Computed values

compound, space group, case, expt., functional, result
OsAl2, I4/mmm, (110) surface, -, DFT-r2SCAN, surface energy γ 2.18 J/m²
Co1 F1 O1, "P2_1/m, monoclinic", -, -, r2SCAN+U+rVV10, bulk modulus B_0 70 GPa
Ba2TiGe2O8, P4bm, -, Ba2TiGe2O8 (Cmm2): volume 15.61 Å³/atom (diffraction), DFT-r2SCAN, volume 15.9 Å3/atom
W2Si2O7, C2/m, -, -, r2SCAN+U, volume 11.8 Å3/atom
CuNiO2, I41/amd, -, -, r2SCAN+U, formation energy from the elements -1.00 eV/atom
Ge2 Si1, "C2, monoclinic", -, -, DFT-r2SCAN, formation energy from the elements 0.01 eV/atom
HgZnAs4, Pc, -, -, r2SCAN+rVV10, density ρ 6.30 g/cc; energy above the convex hull of competing phases 43 meV atom⁻¹; cohesive energy (E_coh) 2.50 eV/atom
NbNF2, P-3m1, -, -, r2SCAN+rVV10, density ρ 5.18 g/cc; energy above the convex hull of competing phases 213 meV atom⁻¹; cohesive energy (E_coh) 5.59 eV/atom
orthorhombic Cu3Ge, -, non-spin-polarized, -, DFT-r2SCAN, formation energy from the elements 0.01 eV/atom
N8 Sc3 Ti5, "R-3m, rhombohedral", -, -, "r2SCAN+DMFT at 600 K with a fixed double counting, paramagnetic", band gap of the paramagnetic state from DMFT 0.0 eV; DFT+DMFT mass enhancement factor 1.16; Sommerfeld coefficient γ per formula unit from DMFT 12.0 mJ/(mol K²); largest single-axis instantaneous local moment from dynamical mean-field theory 1.43 μ_B; largest screened local moment along one axis from paramagnetic DMFT 0.10 μ_B
Fe1 Ga2 S5, "Pnma, orthorhombic", -, -, r2SCAN+rVV10, maximum local moment m_max 3.38 μ_B; volume magnetization μ_0M 0.00 T; energy of the lowest non-ferromagnetic order relative to the ferromagnetic state -35 meV per magnetic atom
Cr1 Ga3 N3 V5, "P3m1, trigonal", -, -, DFT-r2SCAN, maximum local moment m_max 3.26 μ_B; volume magnetization μ_0M 0.00 T; magnitude of the spin polarization at the Fermi level 0.00 %; energy of the lowest non-ferromagnetic order relative to the ferromagnetic state -68 meV per magnetic atom
Mg3Au, Pm-3n, -, -, DFT-r2SCAN, net magnetization 0.00 μB per atom
Al2 Fe1 Ti1, "I4/mmm, tetragonal", -, -, DFT-r2SCAN, formation energy from the elements -0.23 eV/atom
Pt3 Sn2 Zn5, "P-3m1, trigonal", -, -, DFT-r2SCAN, density ρ 11.11 g/cc; energy above the convex hull of competing phases 22 meV atom⁻¹; cohesive energy (E_coh) 3.55 eV/atom; N(E_F) 0.27 per eV per atom
S2 Te1, "P2_12_12_1, orthorhombic", -, -, r2SCAN+D4, density ρ 3.52 g/cc; energy above the convex hull of competing phases 106 meV atom⁻¹